First-principles data

r²SCAN gives CuNiCo4 [F-43m, cubic] a volume per atom of 11.5 A^3/atom.
GGA-PBEsol predicts that MgZn2In2Se6 [P1] (+1% biaxial strain in the (100) plane) has a volume per atom of 26.1 A^3/atom.
SCAN predicts that Heusler TiRu2Ga [Fm-3m, cubic] has a volume per atom of 13.8 A^3/atom.
r²SCAN predicts that CuHgGaTe3 [Cm, monoclinic] has a volume per atom of 29.8 A^3/atom.
MS1 gives L11 PtCu [R-3m, rhombohedral] (+4.5% (11-20) biaxial strain) a volume per atom of 14.1 A^3/atom.
PET-OMat-S+D3(BJ) (machine-learned potential) gives zirconium diselenide (ZrSe2) [R-3m, rhombohedral] a volume per atom of 25.1 A^3/atom.
When unstrained GaN (P63mc) is measured, the volume is 11.52 Å³/atom (diffraction). GAM predicts that α-gallium nitride (+1% (10-10) biaxial strain) has a volume per atom of 12.3 A^3/atom.
OFR2 gives NbPt [Amm2, orthorhombic] a volume per atom of 16.3 A^3/atom.
In experiments on NaNO2 (Imm2), the volume is 13.92 Å³/atom (diffraction). PBEsol+D3(BJ) predicts that sodium nitrite (NaNO2) [Imm2, orthorhombic] has a volume per atom of 12.8 A^3/atom.
r²SCAN predicts that WCoGe [P63mc, hexagonal] has a volume per atom of 13.5 A^3/atom.
GGA-PBEsol predicts that TiFe2Si [Fm-3m] has a volume per atom of 11.1 A^3/atom.
LDA gives MgCN2 [P63/mmc] a volume per atom of 10.6 A^3/atom.
LAK predicts that FrK2F3 [P-3m1, trigonal] (-1.2% [0001] uniaxial strain) has a volume per atom of 21.6 A^3/atom.
r2SCAN+D3(BJ)-ATM+SOC predicts that Cs2MgSiS4 [I-42m, tetragonal] has a volume per atom of 28.0 A^3/atom.
EAM (force field) gives Pd2PtAu [P4/mmm] a volume per atom of 15.3 A^3/atom.
MACE-MPA-0 (machine-learned potential) predicts that La3C [R-3m, rhombohedral] has a volume per atom of 29.7 A^3/atom.